r2SCAN run on LuBi2O4Cl (P4/mmm) finished: formation enthalpy = -2.21 eV atom⁻¹
PBEsol run on Ca2PdO4 (Cmmm) finished: calculated minimum direct band gap = 1.331 eV
SOGGA run on Ni2GaAl (Fm-3m) (remark: without LO-TO splitting) finished: highest-frequency Γ mode without LO–TO splitting = 321 1/cm
HISS run on Cd4SSe2Te (R3m), +2% biaxial strain in the (10-10) plane, other dimensions held finished: calculated minimum direct band gap = 1.008 eV, energy relative to the unstrained structure = 8.398 meV atom⁻¹, average in-plane stress (tensile positive) = 2.220 GPa
AM05 run on La3SnO (Pm-3m), biaxially strained by -0.8% in the (001) plane finished: mean atomic volume = 24.6 Å3/atom
r²SCAN+D4 run on Ba4Tl3InBi4 (Cm) finished: calculated band-gap energy = 0.86 eV
HSEsol run on BaLaTe2 (C2/m) finished: mean atomic volume = 36.6 Å3/atom
rev-vdW-DF2 run on GaAs (P4/nmm) finished: near-Fermi-level density of states (DOS, window half-width ≈ 0.2 eV) = 0.258 states/eV per atom, avg. Fermi velocity vF = 4.569 10⁵ m/s
PBEsol run on SrPb5S6 (C2/m) finished: formation enthalpy = -0.84 eV atom⁻¹
LAK run on Ag3ZnAl6 (P-3m1) (remark: doubtful) finished: near-Fermi-level density of states (DOS, window half-width ≈ 0.2 eV) = 0.265 states/eV per atom
HSE06 run on In5As2P3 (R3m) finished: calculated band-gap energy = 0.82 eV [observed: In5As2P3 (alloy, F-43m): band gap = 0.93 eV (film, 4 K, photoluminescence)]
SevenNet-0+D3(BJ) (machine-learned potential) run on LiLu2NbO6 (R3) finished: mean atomic volume = 12.5 Å3/atom